{"formula": "keutschite (AgCu2AsS4)", "xc": "HSE06 hybrid DFT", "calculated band gap [eV]": 1.20}
{"formula": "Bi2MnTe4", "sg": "R-3m, No. 166", "case": "double counting: following, bands: pbesol, kelvin: 600", "xc": "PBEsol+DMFT at 600 K with no U on the anions, paramagnetic", "paramagnet's gap by DMFT [eV]": 0.73, "paramagnet's largest lasting local moment along one axis by DMFT [μB]": 4.74, "largest instantaneous local moment along one axis by DMFT [μB]": 4.77, "expt.": "Bi2MnTe4 (R-3m): band gap 0.17 eV (single crystal, 30 K, infrared interband onset)"}
{"formula": "SeS7", "sg": "P-1, No. 2", "xc": "r²SCAN+rVV10", "volume [Å³ per atom]": 26.4}
{"formula": "Pt2Si3", "sg": "P63/mmc", "case": "(0001) surface", "xc": "DFT (PBEsol)", "work function [eV]": 4.36}
{"formula": "Cr2Rh3", "sg": "Cmcm, No. 63", "case": "double counting: fixed, bands: pbesol, kelvin: 300", "xc": "PBEsol+DMFT at 300 K with a fixed double counting", "magnetic ions' share of the states at the poorer edge of the gap by DMFT, taken as 0 if there is no gap or a wide band sets it [%]": 0.00}
{"formula": "B1 LaBi", "case": "(100)-oriented surface", "xc": "r2SCAN meta-GGA", "work function [eV]": 3.77}
{"formula": "Ni4Au2Si7", "sg": "C2/m, No. 12", "case": "(20-1)-oriented surface, no spin", "xc": "r2SCAN meta-GGA", "work function [eV]": 4.94}
{"formula": "Pr2Mn3CoGe4", "sg": "P-4m2", "case": "double counting: fixed, kelvin: 600", "xc": "r²SCAN+DMFT at 600 K with a fixed double counting", "remark": "4f levels left out", "magnetic ions' share of the states at the poorer edge of the gap by DMFT, taken as 0 if there is no gap or a wide band sets it [%]": 0.00}
{"formula": "Hf2N2S", "sg": "P-3m1", "xc": "HSE06 hybrid DFT", "calculated least direct gap [eV]": 2.99}
{"formula": "V5Ge2B", "sg": "I4/mcm", "xc": "r2SCAN meta-GGA", "shear modulus [GPa]": 124, "Young's modulus [GPa]": 309}
{"formula": "Li2LaZn2Si2", "sg": "R-3m, No. 166", "xc": "r2SCAN meta-GGA", "shear modulus [GPa]": 53, "Young's modulus [GPa]": 120}
{"formula": "W5Si3-type V5Si3", "xc": "r2SCAN meta-GGA", "formation energy [eV per atom]": -0.62, "expt.": "formation enthalpy -403.2 kJ/mol (298 K)"}
{"formula": "Sc5Bi4Se", "sg": "I4/mmm, No. 139", "xc": "r2SCAN meta-GGA", "magnetic moment [μB per atom]": 0.00}
{"formula": "EuTl3", "sg": "P63/mmc", "xc": "r2SCAN meta-GGA", "density [g/cm³]": 11.07, "energy above competing phases [meV/atom]": 8, "cohesive energy [eV/atom]": 2.44, "states at Fermi level [per eV per atom]": 0.68}
{"formula": "GaAl3Sb4", "sg": "P-43m, No. 215", "xc": "r²SCAN+rVV10", "calculated band gap [eV]": 0.77}
{"formula": "NaCl", "case": "(100)-oriented surface", "xc": "r2SCAN meta-GGA", "surface energy [J/m²]": 0.20, "expt.": "surface energy 0.3 J/m² ((100) face, 298 K)"}
{"formula": "BeIn2Te4", "sg": "I-4, No. 82", "case": "(110)-oriented surface", "xc": "r²SCAN+rVV10", "remark": "may be polar", "surface energy [J/m²]": 0.55}
{"formula": "Mn2FeTaO6", "sg": "R3, No. 146", "xc": "HSE06 hybrid DFT", "formation energy [eV per atom]": -2.28}
{"formula": "Ca3Ag4Al7", "sg": "C2/m", "xc": "r2SCAN meta-GGA", "density [g/cm³]": 4.39, "energy above competing phases [meV/atom]": 35, "cohesive energy [eV/atom]": 3.35, "states at Fermi level [per eV per atom]": 0.36}
{"formula": "In3S", "sg": "R-3m, No. 166", "xc": "r²SCAN+rVV10", "shear modulus [GPa]": 20, "Young's modulus [GPa]": 51}
{"formula": "C6H3O4N2Cl", "sg": "P21/c", "xc": "r²SCAN+rVV10", "volume [Å³ per atom]": 11.8, "expt.": "volume 12.34 Å³/atom (150 K, diffraction)"}
{"formula": "ScTi2N3", "sg": "P-3m1, No. 164", "case": "(10-12)-oriented surface", "xc": "r2SCAN meta-GGA", "work function [eV]": 2.48}
{"formula": "Y12Co6Te", "sg": "Im-3", "case": "(110) surface", "xc": "r2SCAN meta-GGA", "work function [eV]": 3.26}
{"formula": "Cs2AgF6", "sg": "I4/mmm", "xc": "r2SCAN meta-GGA", "formation energy [eV per atom]": -2.04}
{"formula": "hexagonal close-packed Mn", "case": "no spin", "xc": "r2SCAN meta-GGA", "density [g/cm³]": 8.76, "cohesive energy [eV/atom]": 2.69, "states at Fermi level [per eV per atom]": 1.205, "expt.": "Mn (I-43m): cohesive energy 279 kJ/mol, or 2.89 eV per atom (enthalpy of atomisation); Mn (α, A12, I-43m): density 7.43 g/cm³ (293 K)"}
{"formula": "tetragonal Fe2B", "case": "(111)-oriented surface", "xc": "r2SCAN meta-GGA", "surface energy [J/m²]": 2.84}
{"formula": "HfZr2N4", "sg": "Pnma, No. 62", "xc": "HSE06 hybrid DFT", "Young's modulus in HSE06 [GPa]": 272, "shear modulus [GPa]": 105.5, "bulk modulus in HSE06 [GPa]": 216, "polycrystalline Poisson's ratio": 0.290}
{"formula": "Sc6Ni2In", "sg": "Immm, No. 71", "xc": "r2SCAN meta-GGA", "volume [Å³ per atom]": 20.5}
{"formula": "AgFeF5", "sg": "C2/c, No. 15", "xc": "r2SCAN meta-GGA", "calculated band gap [eV]": 1.12}
{"formula": "ZrVMo", "sg": "Imma", "case": "(101) surface", "xc": "r2SCAN meta-GGA", "surface energy [J/m²]": 2.49}
{"formula": "Heusler Co2MnSb", "sg": "Fm-3m", "xc": "r2SCAN meta-GGA", "largest atomic moment [μB]": 3.60, "magnetisation [T]": 1.31, "size of the spin polarisation at Fermi level [%]": 100, "lead of parallel spins over the best other order [meV per magnetic atom]": 210}
{"formula": "Sr2Cu2VF12", "sg": "P-1", "xc": "the RPA on the spins' coupling (on r²SCAN+U's orbitals)", "lead of parallel spins by the RPA [meV per magnetic atom]": -6}